First-principles data

Task: estimate the PBEsol result for Co2Cu3NiAl6 (space group Pm, #6) (+1.5% uniaxial strain along [001]).
Answer: volume 12.2 Å^3/atom

Task: estimate the r²SCAN result for MnPd4Cu (space group P-1, #2).
Answer: volume 14.4 Å^3/atom

Task: estimate the LDA result for Co2B3 (space group P63/mmc).
Answer: volume 7.7 Å^3/atom

Q: What does r2SCAN+D3(BJ) give for selenium (space group C2/m, #12) (at 6 GPa) (remark: doubtful)?
A: The volume is 21.8 Å^3/atom.
Measurements on Se (P21/c) at ambient pressure find a volume of 30.13 Å³/atom (diffraction).

Task: estimate the PBEsol result for spinel MgV2O4 (remark: not the ground state).
Answer: volume 10.4 Å^3/atom
Experiment gives MgV2O4 (Fd-3m) a volume of 10.66 Å³/atom (diffraction).

Q: What does r²SCAN give for Ti3Nb2C4 (space group C2/m) (-3.6% biaxial strain in the (010) plane)?
A: The volume is 11.1 Å^3/atom.

Q: What does HSE06 give for hexagonal tungsten carbide (+2.4% uniaxial strain along [1-100])?
A: The volume is 10.4 Å^3/atom.
In experiments on unstrained WC (P-6m2), the volume is 10.38 Å³/atom (300 K, diffraction).

Q: What does rev-vdW-DF2 give for zirconium ditelluride (space group P63mc, #186) (+3.6% uniaxial strain along [11-20])?
A: The volume is 31.2 Å^3/atom.